| compound | space group | system | theory | remark | result | experiment |
|---|---|---|---|---|---|---|
| C15 ZrMo2 | Fd-3m | - | MS2 | - | bulk modulus 200 GPa | bulk modulus 200.4 GPa |
| lithium lutetium fluoride (LiLuF$_4$) | I4$_1$/a, no. 88 | - | DFT (LDA) | - | polycrystalline shear modulus G 35.7 GPa; Young's modulus of a randomly oriented polycrystal 95.9 GPa; effective isotropic Poisson ratio 0.344; C11 147 GPa; C12 67.7 GPa; C13 77.7 GPa | - |
| silver molybdate (Ag$_2$MoO$_4$) | Fd-3m, no. 227 | - | r2SCAN+D4 | the highest polar mode's | Γ-point TO mode frequency 788 cm⁻¹ | - |
| antifluorite magnesium germanide | Fm-3m, no. 225 | - | HSEsol | - | characteristic Debye temperature Θ 466 K | Debye temperature 488 K (calorimetric, specific heat) |
| CeRhAs | Pnma, no. 62 | - | optB86b-vdW | - | C33 214 GPa; C44 34.2 GPa; C66 41.9 GPa | - |
| thorium monosulfide (ThS) | Fm-3m, no. 225 | - | vdW-DF3-opt2 | - | E$_{form}$ -1.96 eV per atom | formation enthalpy -94.5 kcal/mol (single crystal, 298 K) |
| Nd2Zr2O7 | Fd-3m | - | DFT-r2SCAN | the highest polar mode's | Γ-point TO mode frequency 497 cm⁻¹ | - |
| zircon-type ytterbium phosphate | - | - | vdW-DF3-opt2 | - | average volume per atom 11.8 A^3/atom | volume 11.52 Å³/atom (diffraction) |
| wurtzite cadmium selenide | - | on the r2SCAN+rVV10 structure | evGW0 | - | computed E$_{gap}$ 1.93 eV | band gap 1.74 eV (hexagonal) |
| Ca2ZnSi2O7 | P-421m | - | DFT-PBE | - | static dielectric constant κ 13.1 | static permittivity 11 (polycrystal, microwave measurement) |
| Cu3CdTi4O12 | Im-3 | - | r2SCAN+U, with HSE06's ε∞ | - | static dielectric constant κ 128.0 | - |
| bowieite (rhodium(III) sulfide) | - | - | HSE06+D3 | - | E$_{form}$ -0.79 eV per atom | formation enthalpy -262.8 kJ/mol (298 K) |